DFT results

- CoAl₃ (No. 123): MEAM (force field) elastic tensor component C44 51.84 GPa, Poisson's ratio (Voigt–Reuss–Hill average) 0.309
- bismuth oxytelluride (Bi₂O₂Te) (No. 139), using the Bi₂O₂Se cell parameters: MACE-MPA-0 (machine-learned potential) elastic tensor component C44 44.63 GPa
- Cu₄CdMgSn₂S₈ (No. 111): PET-OMat-S (machine-learned potential) elastic tensor component C44 32.70 GPa
- ZrZn₃ (No. 221): WC elastic tensor component C44 78.74 GPa, Poisson's ratio (Voigt–Reuss–Hill average) 0.298, polycrystalline longitudinal elastic wave velocity vl 4.923 km s⁻¹, polycrystalline transverse sound velocity 2.639 km s⁻¹, Debye temperature from elastic constants 348.2 K
- Li₄In₂PbSn (No. 166): SevenNet-l3i5 (machine-learned potential) elastic tensor component C44 7.74 GPa
- Ba₂TiMnO₆ (No. 123): PET-OMat-S (machine-learned potential) (remark: not the ground state) elastic tensor component C44 110.0 GPa
- Mg₂SnSiO₆ (No. 146): MACE-MPA-0 (machine-learned potential) elastic tensor component C44 65.48 GPa, Poisson's ratio (Voigt–Reuss–Hill average) 0.269, polycrystalline longitudinal elastic wave velocity vl 7.566 km s⁻¹, polycrystalline transverse sound velocity 4.257 km s⁻¹, Debye temperature from elastic constants 647.0 K
- Al3PSb2 (P3m1): PET-OMat-S (machine-learned potential) elastic tensor component C44 25.46 GPa
- ZrMo₃N₄ (No. 164): SevenNet-0 (machine-learned potential) elastic tensor component C44 105.5 GPa, Poisson's ratio (Voigt–Reuss–Hill average) 0.347, polycrystalline longitudinal elastic wave velocity vl 7.602 km s⁻¹, polycrystalline transverse sound velocity 3.683 km s⁻¹, Debye temperature from elastic constants 560.1 K
- PbSn₅C₆ (No. 156): PET-MAD-S 1.6 (machine-learned potential) elastic tensor component C44 68.71 GPa, Poisson's ratio (Voigt–Reuss–Hill average) 0.227, polycrystalline longitudinal elastic wave velocity vl 5.570 km s⁻¹, polycrystalline transverse sound velocity 3.312 km s⁻¹, Debye temperature from elastic constants 429.3 K
- GeSSe (No. 156): PET-MAD-S 1.6+D3(BJ) (machine-learned potential) elastic tensor component C44 8.55 GPa
- titanium (Ti) (No. 225): PBE elastic tensor component C44 59.59 GPa, Poisson's ratio (Voigt–Reuss–Hill average) 0.346, polycrystalline longitudinal elastic wave velocity vl 5.907 km s⁻¹, polycrystalline transverse sound velocity 2.866 km s⁻¹, Debye temperature from elastic constants 370.8 K; vs measured: Ti (P63/mmc): transverse speed of sound = 3.125 km/s (polycrystal, 295 K); Ti (hcp, P63/mmc): longitudinal speed of sound = 6021 m/s (polycrystal), Debye temperature = 426 K (0 K, calorimetric); Ti (α (hcp), P63/mmc): Poisson's ratio = 0.33 (293 K)